HSE06 gives NaHSe (#160) a volume of 19.7 Å3/atom.

PET-OMat-S (machine-learned potential) predicts that AgTlGeSe4 (I-4) has a volume of 28.1 Å3/atom.

GGA-PBEsol gives SrO2 (Cmcm) a volume of 17.0 Å3/atom. As measured, SrO2 (I4/mmm) has a volume of 13.76 Å³/atom (diffraction).

r²SCAN predicts that IrSiSe (#14) has a volume of 17.4 Å3/atom.

LDA predicts that wurtzite GaN (P63mc) (+1% biaxial strain in the (11-20) plane) has a volume of 11.4 Å3/atom. Experimentally, unstrained GaN (P63mc) has a volume of 11.52 Å³/atom (diffraction).

HISS gives the palladium germanide Pd5Ge (#12) a volume of 14.9 Å3/atom.

GGA-PBEsol predicts that MgHgSn2P4 (I-4) has a volume of 24.9 Å3/atom.

PET-OMat-S (machine-learned potential) gives Sr4GeS5 (#79) (at 1 GPa) a volume of 26.4 Å3/atom.